First-principles data

Formula  Symmetry  Method  Shear modulus [GPa]  Young modulus [GPa]  expt.
orthorhombic calcium titanium trioxide  Pnma  r²SCAN+rVV10  114  287  shear modulus = 105.5 GPa (polycrystal, pulse-echo ultrasonics)
Er4CuS3  Pm-3m  r2SCAN meta-GGA  46  119  -
CrSbO4 (chromium antimonate)  Cmmm  r²SCAN+U  119  303  -
Ir1 Mn3  P6_3/mmc  r2SCAN meta-GGA  57  150  -
Cu1 Si4 Ti2  Cmcm  r2SCAN meta-GGA  109  260  -
N1 Ta1 Ti3  Pm-3m  r2SCAN meta-GGA  97  248  -
ScZr4Se8  R-3m  r2SCAN meta-GGA  38  94  -
MgCoSi2  Cmcm  r2SCAN meta-GGA  34  93  -
Cd7 Cu16 Ni1 S16 Sn8 Te16  Fmm2  r²SCAN+rVV10  21  57  -
Mn2 S6 Ti1  P-3m1  r²SCAN+rVV10  28  68  -
Ga2 Nd1 Ni3  P-62m  r2SCAN meta-GGA  44  117  -
Be1 Bi2 Hf6  P-62m  r2SCAN meta-GGA  67  168  -
Sb2 Sr1  C2/m  r2SCAN meta-GGA  12  33  -
C3 Nb2 Ti1  P-3m1  r2SCAN meta-GGA  211  511  -
Y2Ir2O7 (yttrium iridate)  Fd-3m  DFT (PBEsol)  82  218  -
Y5Al3C4  C2/m  r2SCAN meta-GGA  55  137  -